Calculated properties

At the HSE06 level, AuCuGa$_2$O$_4$ in P$\bar{6}$m2, no. 187 (under 16 GPa) shows a calculated smallest direct gap of 2.520 eV.
At the OFR2 level, Ga$_3$AlP$_3$N in Pmm2, no. 25 (remark: doubtful: the gap is so narrow that the bands may be crossed or inverted) shows a calculated smallest direct gap of 0.201 eV.
At the HSE06 level, ZnSiN$_2$ (zinc silicon nitride) in R3m, no. 160 (shear strain of +4.5% between the [1$\bar{1}$00] and [0001] directions) shows a calculated smallest direct gap of 2.012 eV.
According to RS-DDH, In2GaAl2P5 in I-4m2 has a calculated smallest direct gap of 2.195 eV.
At the HISS level, Mg$_2$CdZnO$_4$ in Cm, no. 8 (+0.5% (001) biaxial strain) shows a calculated smallest direct gap of 3.814 eV.
At the evGW@r2SCAN level, KTlSSe in I212121 shows a calculated smallest direct gap of 2.134 eV.
According to MN15, stannite-type Cu$_2$HgGeTe$_4$ has a calculated smallest direct gap of 1.632 eV.
At the HISS+SOC level, MgSc2HfN4 in P2/m (+2% uniaxial strain along [100]) shows a calculated smallest direct gap of 1.198 eV, an energy relative to the unstrained cell of 5.778 meV/atom and a uniaxial stress, positive in tension of 8.200 GPa.
According to rev-vdW-DF2, Mg$_2$Cd$_3$SSe$_4$ in R3m, no. 160 (ε$_{biax}$ = +1.5% in the (0001) plane, all other strains zero) has a calculated smallest direct gap of 0.931 eV.
At the HSE06 level, Al$_2$NP in Pmc2$_1$, no. 26 (uniaxial ε_[010] = -4.5%, ε$_⊥$ = 0) shows a calculated smallest direct gap of 1.819 eV.
At the PBEsol+D3(BJ) level, Ba$_2$Lu$_2$O$_5$ in P4/mmm, no. 123 (under 12 GPa) shows a calculated smallest direct gap of 2.139 eV.
In the lab, Cs2ZrCl6 (Fm-3m) shows an optical gap of 4.77 eV (nanostructure, UV-visible absorption onset). According to HSE12+SOC, Cs$_2$ZrCl$_6$ (cesium zirconium chloride) in P$\bar{3}$m1, no. 164 (uniaxial ε_[1$\bar{1}$00] = +1.5%, ε$_⊥$ = 0) has a calculated smallest direct gap of 5.514 eV, an energy relative to the unstrained cell of 0.515 meV/atom and a uniaxial stress, positive in tension of 0.326 GPa.
Measurements on MgTe (F-43m) find a band gap of 3.6 eV. At the LDA level, MgTe in F-43m shows a calculated smallest direct gap of 2.190 eV.
At the HSE06 level, Zn$_2$GeSiN$_4$ in I$\bar{4}$2m, no. 121 shows a calculated smallest direct gap of 3.301 eV.
According to PBEsol, CsKS$_2$ in Imm2, no. 44 has a calculated smallest direct gap of 1.959 eV.
In the lab, unstrained AlAs (F-43m) shows a smallest direct gap of 2.9 eV (300 K). According to HISS, zinc blende aluminum arsenide (+0.75% (110) biaxial strain) has a calculated smallest direct gap of 3.192 eV.
According to revM11, Cd$_3$SSe$_2$ in P3m1, no. 156 has a calculated smallest direct gap of 5.959 eV.
According to DD-RSH-CAM+SOC, Mg$_2$CdZnS$_4$ in P$\bar{4}$m2, no. 115 has a calculated smallest direct gap of 4.153 eV.
Experiment gives La2O3 (C-form, Ia-3) an optical gap of 5.6 eV (film, onset of strong absorption, UV absorption edge). According to HSE06, La2O3 in R-3 has a calculated smallest direct gap of 5.196 eV.
According to r2SCAN, RbInSe in Cmcm, no. 63 (under uniaxial strain of +1% in the [010] direction) (remark: doubtful: the gap is so narrow that the bands may be crossed or inverted) has a calculated smallest direct gap of 0.129 eV.
According to HISS, CuC$_2$N$_3$ (copper(I) dicyanamide) in Cmcm, no. 63 has a calculated smallest direct gap of 4.684 eV.
Experimentally, MgO (Fm-3m) has a band gap of 7.8 eV (direct). According to r2SCANh, MgO (magnesium oxide) in P3m1, no. 156 has a calculated smallest direct gap of 5.090 eV.
At the HISS level, GaAl4P2As3 in I-4m2 (+1.5% uniaxial strain along [110], other dimensions held) shows a calculated smallest direct gap of 2.517 eV.
According to r2SCANh, K$_2$GeBr$_4$ in C2/m, no. 12 has a calculated smallest direct gap of 3.432 eV.
According to RS-DDH, CaCd2Zn2Te5 in R3m has a calculated smallest direct gap of 1.615 eV.
According to GW (G0W0@r2SCAN), Li$_3$BrICl in Cc, no. 9 (-0.75% (100) biaxial strain) has a calculated smallest direct gap of 7.006 eV.
At the DD-PBE0+SOC level, In2B2O4SeS in Cm shows a calculated smallest direct gap of 2.847 eV.
At the HSE06 level, BaPb3O4 in I4mm (+1.5% uniaxial strain along [100], other dimensions held) shows a calculated smallest direct gap of 3.131 eV.
According to DD-r2SCANH+SOC, KPF$_6$ (potassium hexafluorophosphate) in R$\bar{3}$, no. 148 has a calculated smallest direct gap of 14.72 eV.
According to optB88-vdW, Cs$_2$PbGeBr$_6$ in R$\bar{3}$, no. 148 (under 3 GPa) has a calculated smallest direct gap of 1.123 eV.
According to r2SCAN+D3(BJ)-ATM, Na2AuPO4 in I-42m has a calculated smallest direct gap of 1.691 eV.
At the HSE06 level, rock salt calcium telluride in Fm$\bar{3}$m, no. 225 (+1.5% (110) biaxial strain) shows a calculated smallest direct gap of 3.428 eV.